Simulation summary

MACE-MPA-0 (machine-learned potential) predicts that BaGe3O4 [P-62c] (on the lattice of BaSn3O4) has a bulk modulus B_0 of 20 GPa.
rev-vdW-DF2 gives WOI3 [C2/m] a mean atomic volume of 29.6 A^3/atom.
r2SCAN+rVV10 predicts that SnPbS2 [Amm2] has a harmonic average of the effective mass of holes over crystal directions of 0.213 m0.
HSEsol predicts that LaCsGe2O6 [P4/mmm] has a computed smallest direct gap of 1.049 eV.
r²SCAN predicts that Au2LiF6 [P321] has a formation enthalpy of -1.43 eV/atom.
PBEsol predicts that ZnCdS2 [P-4m2] ((110) plane strained biaxially by -1.6%) has a computed smallest direct gap of 1.358 eV.
vdW-DF-cx predicts that Sr2LaRuO6 [P-1] (on the lattice of Ba2LaRuO6) has a net magnetic moment μ of 0.30 μ_B/atom.
HSE06 predicts that AlMn2B2 MAB phase ((001) plane strained biaxially by +1.2%) (remark: doubtful: the run may have ended in a false, metastable or unconverged electronic or spin state) has a DOS near E_F (about ±0.2 eV) of 0.107 states/eV per atom, a spin polarisation near the Fermi level of 93.60 %, a largest local magnetic moment (spin contribution) of 0.632 μB, a strain energy per atom of 4.767 meV/atom and a mean in-plane stress (negative in compression) of 7.099 GPa. In experiments on unstrained AlMn2B2 (Cmmm), the ordered moment is 0.71 μB (for Mn, at 1.6 K, by neutron diffraction).
GAM gives Zn8SSe2Te5 [Pmm2] (remark: doubtful: it includes the strain energy of another functional's geometry) a formation enthalpy of -0.37 eV/atom.
PET-OMat-S (machine-learned potential) predicts that LaRhNiSnSb [P4/nmm] (-3% biaxial strain in the (100) plane) has a mean atomic volume of 20.3 A^3/atom.
MACE-MPA-0 (machine-learned potential) predicts that TaVCo [P4/nbm] (remark: without LO-TO splitting) has a highest phonon wavenumber at q = 0 (without LO–TO splitting) of 258 cm^-1.
LDA predicts that InCuAg [P-6m2] (remark: doubtful: it includes the strain energy of another functional's geometry) has a formation enthalpy of 0.07 eV/atom.